First-principles data

chalcopyrite lithium thioindate by r²SCAN+rVV10 => volume 22.5 A^3/atom [experimental value: LiInS2 (Pna21): volume = 22.43 Å³/atom (diffraction)]
hexagonal ZrHfCSe (space group P-6m2) by PBEsol => DOS within ~0.2 eV of EF 0.177 states/eV per atom, G_VRH 119.2 GPa, polycrystalline Young's modulus (Hill) 289.8 GPa, C11 302.2 GPa, C12 85.67 GPa, C13 108.3 GPa
trigonal ordered W0.75Mo0.25S1.25Se0.75 (space group P3m1), +1.6% axial strain along [11-20] at fixed cross-section by rVV10 => strain energy per atom 3.025 meV atom⁻¹, uniaxial normal stress (compression negative) 3.026 GPa
cubic mercury telluride (space group F-43m) by PBEsol (remark: without LO-TO splitting) => ω_max(Γ) 109 1/cm [experimental value: HgTe (zinc blende, F-43m): highest zone-centre phonon = 116 cm⁻¹ (film, 1.5 K, resonant Raman scattering)]
rocksalt titanium carbide, +1.5% axial strain along [001] at fixed cross-section by LDA => DOS within ~0.2 eV of EF 0.147 states/eV per atom, strain energy per atom 3.807 meV atom⁻¹, uniaxial normal stress (compression negative) 8.209 GPa
orthorhombic InZn4La (space group Cmmm) by PBEsol => heat of formation -0.32 eV/atom
monoclinic AgNa3Cs2F6 (space group C2) by r2SCAN => Ag-site bond length averaged over the 5 nearest neighbours 2.378 Å
tetragonal CdSrO2 (space group P4/mmm), lattice fixed to that of SrCuO2 by r2SCAN => DOS within ~0.2 eV of EF 0.144 states/eV per atom
HfZrPt2Ga4 (space group Amm2), at 4 GPa by r2SCAN => cell length a 6.341 Å, lattice parameter b 4.205 Å, unit-cell edge length c 9.765 Å, crystallographic density Dx 11.97 g/cm^3, average nearest-neighbor distance 2.576 Å, shortest bond length from Zr to its first coordination sphere 2.797 Å
3R-tungsten disulfide (space group R3m), +4.5% (0001) biaxial strain, out-of-plane dimension fixed by r²SCAN+D3(BJ) => average nearest-neighbor distance 2.441 Å, shortest bond length from W to its first coordination sphere 2.441 Å, longest W–X distance (X = first-shell neighbor) 2.441 Å
Ge4SSeTe2 (space group R-3m), at 1.5 GPa by SCAN => calculated band gap Eg 0.16 eV
orthorhombic AlWO4 (space group Cmmm), (001) in-plane biaxial strain of -1% by r2SCAN => volume 9.8 A^3/atom [experimental value: unstrained AlWO4 (C2/m): volume = 9.78 Å³/atom (diffraction)]